DFT results

* Cd3Hg2S4Te (space group Imm2), (100) biaxial strain, ε = +1.5%: r²SCAN (remark: without LO-TO splitting) highest zone-center phonon frequency 265 cm-1
* ZrVI6 (space group P-31m), at 4 gigapascals: rVV10 (remark: not the ground state; without LO-TO splitting) highest zone-center phonon frequency 231 cm-1
* CF5NS2 (space group P-1): MACE-MPA-0+D3(BJ) (machine-learned potential) (remark: without LO-TO splitting) highest zone-center phonon frequency 1920 cm-1
* Mg2AgInSe4 (space group I-42m), ε_biax = +1.5% in the (100) plane, all other strains zero: PET-OMat-S (machine-learned potential) (remark: without LO-TO splitting) highest zone-center phonon frequency 256 cm-1
* KLaO2 (space group P63/mmc): MACE-MPA-0 (machine-learned potential) (remark: without LO-TO splitting) highest zone-center phonon frequency 470 cm-1
* LiBaSeH (space group P4/nmm): PBEsol (remark: without LO-TO splitting) highest zone-center phonon frequency 644 cm-1
* MgCdZn2S4 (space group Amm2): PBEsol (remark: without LO-TO splitting) highest zone-center phonon frequency 363 cm-1
* In3Al2P2Sb3 (space group R3m): r²SCAN (remark: without LO-TO splitting) highest zone-center phonon frequency 416 cm-1
* Hf3Cu2 (space group I4/mmm), at 4 gigapascals: PBEsol (remark: without LO-TO splitting) highest zone-center phonon frequency 197 cm-1
* SrNi2B2N (space group I4/mmm): HSE06 (remark: without LO-TO splitting) highest zone-center phonon frequency 1219 cm-1
* GdAsO4 (space group I41/amd), +1.12% shear strain between [110] and [001]: HSE06 (remark: without LO-TO splitting) highest zone-center phonon frequency 894 cm-1; vs lab value: unstrained GdAsO4 (I41/amd): highest zone-centre phonon = 887 cm⁻¹ (polarised Raman)
* ZrNi2Si2 (space group I4/mmm), (110) biaxial strain, ε = -0.75%: PET-OMat-S (machine-learned potential) (remark: without LO-TO splitting) highest zone-center phonon frequency 502 cm-1